DFT results

Within PBEsol, the beryllium magnesium sulfide BeMg4S5 (I-4m2) is found to have a Debye temperature from elastic constants of 389.3 K. Within GFN1-xTB (tight binding), the titanium platinum selenide TiPt2Se6 (P-3m1) (remark: doubtful: it relaxed to a cell whose proportions differ from the given one's by over 8%; without LO-TO splitting) is found to have a highest phonon wavenumber at q = 0 (without LO–TO splitting) of 237 cm⁻¹. ordered Sr0.75Ca0.25Br2 (I4/mmm) was studied in WC, where its cell volume per atom equals 31 Å3/atom. Within r2SCAN, the rubidium tantalum niobium sulfide Rb2TaNbS6 (Imm2) (remark: doubtful: the cells may differ in a second way, such as a distortion that only some of them made, so their differences needn't come from the stated change) is found to have a cell volume per atom of 27 Å3/atom. Within PBEsol, Zr2CTe (P63/mmc) (at the lattice parameters of Zr2BTe) is found to have a 300 K lattice-scattering resistivity in the basal plane of 18.54 uOhm cm, a c-axis resistivity due to electron-phonon scattering at room temperature of 24.33 uOhm cm, a λ_ep of 0.170 and an electronic mean free path ℓ at room temperature of 15.76 nm. Within PET-OMAD-S+D3(BJ) (machine-learned potential), Li2Al2SSe3 (C2) is found to have a lowest zone-centre optic mode frequency (negative when imaginary) of 73.18 cm⁻¹. Within r2SCAN, HgMg3Se3Te (P3m1) (-2.4% biaxial strain in the (11-20) plane) is found to have a lowest zone-centre optic mode frequency (negative when imaginary) of 21.43 cm⁻¹. Ta2Nb2CN (P3m1) ((0001)-plane biaxial strain: -1%) was studied in optB86b-vdW, where its DOS near E_F (about ±0.2 eV) equals 0.393 states/eV per atom, its ΔE vs. the undeformed cell equals 4.057 meV/atom and its mean biaxial stress (tension positive) equals -4.681 GPa. Within r2SCAN, Nb7Pt (I4/mmm) is found to have a cell volume per atom of 18 Å3/atom. Within HSE06, cubic BaZrO3 (Pm-3m) is found to have a theoretical band gap of 4.7 eV. When it is measured, the band gap is 5.0 eV (perovskite, powder, optical spectroscopy). Within r2SCAN+D3(BJ)-ATM, scheelite-type LuVO4 (I41/a) (+1% biaxial strain in the (110) plane) is found to have an orientationally averaged electronic relative permittivity ε_r,∞ of 4.810 and a n_∞ (orientational average) of 2.193. Within rev-vdW-DF2, the cesium barium fluoride CsBa2F5 (I4/mmm) is found to have a harmonic average of the effective mass of holes over crystal directions of 3.788 m0. the Ta-W-Ru-Pt compound TaWRu4Pt2 (I4/mmm) was studied in HSE06, where its C33 equals 499.9 GPa, its C44 equals 272.9 GPa, its ν_VRH equals 0.240, its speed of sound (longitudinal, polycrystalline) equals 6.049 km s⁻¹, its speed of sound (shear waves, polycrystal) equals 3.536 km s⁻¹ and its Debye temperature from elastic constants equals 480.4 K. M-type LuTaO4 (C2/c) (-0.8% biaxial strain in the (001) plane) was studied in r2SCAN50+SOC, where its theoretical band gap equals 9.1 eV. Within AM05, the strontium lanthanum ruthenium germanide SrLaRu2Ge2 (P4mm) is found to have a cell volume per atom of 22 Å3/atom. Within r2SCAN, YIn4P5 (I-4m2) is found to have a harmonic average of the effective mass of holes over crystal directions of 0.402 m0. Within r2SCAN, the scandium indium telluride ScInTe2 (P63/mmc) (remark: without LO-TO splitting) is found to have a highest phonon wavenumber at q = 0 (without LO–TO splitting) of 250 cm⁻¹. Fr2Ag3I2Br3 (C2/m) was studied in optB86b-vdW (remark: doubtful), where its harmonic average of the effective mass of holes over crystal directions equals 1.833 m0. Within WC, Cu2InBSe4 (I-4) is found to have a cell volume per atom of 20 Å3/atom. Cu3AsS4 (Pmn21) ((100)-plane biaxial strain: +1%) was studied in r2SCAN, where its cell volume per atom equals 18 Å3/atom. Experiment gives unstrained Cu3AsS4 (Pmn21) a volume of 18.27 Å³/atom (diffraction). Y4C2SSe (P-6m2) was studied in PBEsol (remark: without LO-TO splitting), where its highest phonon wavenumber at q = 0 (without LO–TO splitting) equals 527 cm⁻¹. Within HSE06, Mg5O2Te3 (I-4m2) is found to have a C13 of 34.86 GPa, a C33 of 108.4 GPa, a C44 of 4.12 GPa and a ν_VRH of 0.386. Within LDA, the yttrium aluminum nitride Y3AlN (Pm-3m) (remark: without LO-TO splitting) is found to have a highest phonon wavenumber at q = 0 (without LO–TO splitting) of 450 cm⁻¹. Rb2HI (P4/mmm) was studied in r2SCAN, where its cell volume per atom equals 44 Å3/atom.